{"compound": "IrGe", "space_group": "Pnma, No. 62", "method": "r2SCAN", "unit cell dimension a [Å]": 5.572, "b [Å]": 3.591, "unit-cell edge length c [Å]": 6.289, "experiment": "a = 5.611, b = 3.49, c = 6.281 Å (diffraction, on the paper's own axes)"}
{"compound": "La4FeSb2Se10", "space_group": "Pbcm, No. 57", "method": "r2SCAN+D4", "unit cell dimension a [Å]": 15.633, "b [Å]": 7.949, "unit-cell edge length c [Å]": 13.874, "experiment": "a = 15.596, b = 7.869, c = 13.96 Å (293 K, diffraction, on the paper's own axes)"}
{"compound": "bismuth oxyselenide", "space_group": "I4/mmm, No. 139", "method": "PBE0", "unit cell dimension a [Å]": 3.876, "unit-cell edge length c [Å]": 12.243, "experiment": "a = 3.89 Å (body-centred tetragonal layered, X-ray diffraction)"}
{"compound": "potassium metasilicate", "space_group": "P21/c, No. 14", "method": "vdW-DF-cx", "unit cell dimension a [Å]": 6.270, "b [Å]": 12.791, "unit-cell edge length c [Å]": 15.736, "crystallographic angle β [degrees]": 107.41}
{"compound": "potassium ferrite", "space_group": "Pbca, No. 61", "method": "r2SCAN+D4", "unit cell dimension a [Å]": 5.541, "b [Å]": 11.132, "unit-cell edge length c [Å]": 15.877, "experiment": "a = 5.6, b = 11.26, c = 15.941 Å (320 K, neutron powder diffraction, on the paper's own axes)"}
{"compound": "rock salt cerium monosulfide", "method": "RPBE", "unit cell dimension a [Å]": 5.758, "experiment": "a = 5.79 Å (cubic)"}
{"compound": "Tl6SI4", "space_group": "P4/mnc, No. 128", "method": "BEEF-vdW", "unit cell dimension a [Å]": 9.771, "unit-cell edge length c [Å]": 10.116, "experiment": "a = 9.176, c = 9.588 Å (293 K, diffraction)"}
{"compound": "Pd2Si", "space_group": "P-62m", "method": "SCAN", "unit cell dimension a [Å]": 6.419, "unit-cell edge length c [Å]": 3.493, "experiment": "a = 6.493 Å (Fe2P type)"}
{"compound": "lithium orthoborate", "space_group": "P21/c, No. 14", "method": "LDA", "unit cell dimension a [Å]": 3.161, "b [Å]": 9.034, "unit-cell edge length c [Å]": 8.150, "crystallographic angle β [degrees]": 100.60}
{"compound": "1T-vanadium dichloride", "method": "r2SCANh", "unit cell dimension a [Å]": 3.592, "unit-cell edge length c [Å]": 6.092, "experiment": "a = 3.6, c = 5.84 Å (CdI2 type, 298 K)"}
{"compound": "inverse spinel magnesium ferrite", "space_group": "Imma, No. 74", "method": "vdW-DF3-opt2", "unit cell dimension a [Å]": 5.859, "b [Å]": 5.963, "unit-cell edge length c [Å]": 8.264}
{"compound": "Hf3Si2", "space_group": "P4/mbm, No. 127", "method": "vdW-DF-cx", "unit cell dimension a [Å]": 6.994, "unit-cell edge length c [Å]": 3.615, "experiment": "a = 6.982 Å (powder, Debye-Scherrer X-ray diffraction)"}
{"compound": "bismuthinite (Bi2S3)", "space_group": "Pnma", "method": "OFR2", "unit cell dimension a [Å]": 11.336, "b [Å]": 3.974, "unit-cell edge length c [Å]": 11.023, "experiment": "a = 11.322 Å (powder X-ray diffraction, on the paper's own axes)"}
{"compound": "orthorhombic SiP", "space_group": "Cmc21", "method": "r2SCAN+rVV10", "unit cell dimension a [Å]": 3.518, "b [Å]": 20.508, "unit-cell edge length c [Å]": 13.827, "experiment": "a = 3.526, b = 20.563, c = 13.666 Å (single crystal, 293 K, single-crystal X-ray diffraction, on the paper's own axes)"}
{"compound": "tetragonal CsAuCl3 perovskite", "space_group": "I4/mmm", "method": "r2SCANh", "unit cell dimension a [Å]": 7.492, "unit-cell edge length c [Å]": 10.967, "experiment": "a = 7.495, c = 10.88 Å (tetragonal distorted perovskite, powder X-ray diffraction)"}
{"compound": "γ-germanium(IV) nitride", "space_group": "Fd-3m, No. 227", "method": "LDA", "unit cell dimension a [Å]": 8.165, "experiment": "a = 8.213 Å (powder, X-ray diffraction)"}